[LDA] tetragonal ZnCdPbO3 (zinc cadmium lead oxide) (#99), pressure: 1.5 GPa: D(E) averaged from about 0.4 eV below to about 0.4 eV above E_F = 0.067 states/eV per atom
[PET-OMat-S+D3(BJ) (machine-learned potential)] rhombohedral Ga6AlP7 (gallium aluminum phosphide) (#160), ε_[11-20] = +3%, uniaxial: E_strained − E_unstrained = 6.964 meV per atom, uniaxial stress (+ tensile, − compressive) = 3.610 GPa
[rSCAN] tetragonal YScN2 (yttrium scandium nitride) (#123): bulk modulus B_0 = 189 GPa
[GGA-PBEsol] Heusler Ni2MgIn (Fm-3m): elastic constant C44 = 88.19 GPa, isotropic Poisson ratio (VRH) = 0.343
[MACE-MPA-0 (machine-learned potential)] monoclinic Cd3S2Te (#12), sheared by +0.75% between the [010] and [100] axes: E_strained − E_unstrained = -0.085 meV per atom, tangential stress = 0.126 GPa
[GGA-PBEsol] orthorhombic Sc2NbVAl4Sb4 (#21), +1.6% isotropic strain within the (010) plane: volume = 19.5 Å³/atom
[GGA-PBE] wurtzite BP (#186), uniaxial [11-20] strain of +3%, laterally clamped: average nearest-neighbor distance = 1.970 Å, minimum distance from B to its nearest neighbors = 1.970 Å, maximum first-shell B–neighbour separation r_max = 1.996 Å
[GGA-PBEsol] orthorhombic SnSi2CGe2 (#44), +1% isotropic strain within the (001) plane: maximum first-shell C–neighbour separation r_max = 2.271 Å, lattice strain perpendicular to the (001) planes = -0.835 %
[PET-MAD-S 1.6+D3(BJ) (machine-learned potential)] tetragonal NaLaZr2O6 (sodium lanthanum zirconium oxide) (#121), -1% isotropic strain within the (001) plane: volume = 13.2 Å³/atom
[LDA] rhombohedral NaPt2S3 (sodium platinum sulfide) (#166): m_h* (harmonic average over directions) = 1.259 m_e
[GGA-PBEsol] hexagonal Cd3BiPAs2 (#187): ρ = 5.798 g/cc, average nearest-neighbor distance = 2.618 Å, a = 4.676 Å, unit cell dimension c = 10.99 Å, mean radius of the first coordination shell around the cadmium site = 2.673 Å
[rSCAN] hexagonal MoVSe4 (molybdenum vanadium selenide) (#187), -2.25% isotropic strain within the (0001) plane: net spin moment = 0.17 Bohr magnetons per atom
[GGA-PBEsol] monoclinic intermetallic Ag3Cu3Sn2 (#6): volume = 16.1 Å³/atom
[GFN1-xTB (tight binding)] rhombohedral Pb4SSe2Te (#160), -1% isotropic strain within the (0001) plane: E_strained − E_unstrained = 1.185 meV per atom, mean in-plane stress σ_∥ (positive = tensile) = -0.733 GPa
[rev-vdW-DF2] trigonal Pt4S3Se5 (#156), P3m1 ordering, 12% unlike pairs: D(E) averaged from about 0.4 eV below to about 0.4 eV above E_F = 0.256 states/eV per atom, energy relative to the P3m1 ordering with 25% unlike pairs = 2.094 meV per atom
[r2SCAN+D3(BJ)-ATM] rhombohedral Ti2Nb3N5 (titanium niobium nitride) (#166): D(E) averaged from about 0.2 eV below to about 0.2 eV above E_F = 0.434 states/eV per atom
[HSEsol] CoCl2 (cobalt chloride), two-dimensional (2D) nanosheet, uniaxial strain of +2% in the sheet plane, transverse to the shortest primitive vector (remark: doubtful: the step to a band edge, which was taken from another method's bands, may not hold here): conduction band minimum below the vacuum level = 4.21 eV
[r²SCAN] monoclinic HfZrSiGe (#6), +1% isotropic strain within the (001) plane: volume = 18.0 Å³/atom
[SevenNet-l3i5 (machine-learned potential)] trigonal Mg2Cd2S3Se (#156) (remark: without LO-TO splitting): maximum zone-center phonon frequency (no LO-TO splitting) = 344 1/cm
[GGA-PBEsol] Hf2Mo2C3N (R3m): volume = 10.9 Å³/atom
[r²SCAN] TaNi (P4/nmm), at 7.5 GPa: D(E) averaged from about 0.2 eV below to about 0.2 eV above E_F = 0.498 states/eV per atom, avg. Fermi velocity v_F = 4.857 10⁵ m/s
[PET-MAD-S 1.6 (machine-learned potential)] trigonal InGa4AlN6 (indium gallium aluminum nitride) (#156), ε_[0001] = -1%, uniaxial: E_strained − E_unstrained = 1.207 meV per atom, uniaxial stress (+ tensile, − compressive) = -3.283 GPa
[PBE+D3(BJ)] trigonal HfPtSSe3 (#156): formation energy = -0.93 eV atom⁻¹
[GGA-PBEsol] hexagonal Sc2MnO3S (#187) (remark: doubtful): unit cell dimension c = 10.94 Å
[GFN1-xTB (tight binding)] orthorhombic SnGe (tin germanide) (#24): volume = 28.2 Å³/atom
[PBE+D3(BJ)] Cd2Sn2S3Te (P3m1): volume = 29.4 Å³/atom
[LAK] orthorhombic TiNbSi2 (titanium niobium silicide) (#71), +1% isotropic strain within the (001) plane: D(E) averaged from about 0.2 eV below to about 0.2 eV above E_F = 0.408 states/eV per atom, avg. Fermi velocity v_F = 5.971 10⁵ m/s
[PBE0@PBE] orthorhombic Y3BiO4Se2 (#38), (010) biaxial strain, ε_∥ = +1%, ε_⊥ = 0 (remark: doubtful: the k-points may have missed a band edge, or a crossing of bands): calculated band gap = 3.26 eV
[GGA-PBE] rhombohedral MnCoC2O6 (#148), -1.5% isotropic strain within the (0001) plane: lattice strain perpendicular to the (0001) planes = 1.545 %
[GGA-PBE] rhombohedral Li7TaO6 (lithium tantalum oxide) (#146): volume = 9.4 Å³/atom
[r2SCAN+rVV10] hexagonal NaGaS2 (sodium gallium sulfide) (#187): D(E) averaged from about 0.2 eV below to about 0.2 eV above E_F = 0.607 states/eV per atom
[PW91] rock-salt CaO (#225), pressure: 4 GPa: volume = 13.6 Å³/atom [experiment: CaO (Fm-3m) at ambient pressure: volume 13.95 Å³/atom (298 K, diffraction)]